{"compound": "TaSn2", "space_group": "I4/mcm", "system": "(101) surface, 4.3 Å film", "method": "DFT-HSE06", "remark": "doubtful: the cells may differ in a second way, such as a distortion that only some of them made, so their differences needn't come from the stated change", "work function φ [eV]": 4.41}
{"compound": "Sc₂C (discandium carbide)", "space_group": "P3̄m1, #164", "system": "(101̄0) facet, 14.2 Å thick film", "method": "SevenNet-l3i5 (machine-learned potential)", "surface energy [J m⁻²]": 1.12}
{"compound": "RbInSe₂ (rubidium indium diselenide)", "space_group": "C2/m, #12", "method": "DFT-HSE06", "mean atomic volume [Å³/atom]": 28.9, "lab value": "RbInSe2 (C2/c): volume = 32.77 Å³/atom (diffraction)"}
{"compound": "AlV₃Nb₂", "space_group": "P6₃/mmc, #194", "method": "PET-MAD-S 1.6 (machine-learned potential)", "c44 [GPa]": 62.42, "Poisson's ratio (Hill)": 0.341, "isotropic aggregate VP [km s⁻¹]": 5.769, "transverse sound velocity vt of the polycrystalline aggregate [km s⁻¹]": 2.834, "Debye temperature derived from elastic moduli [K]": 380.3}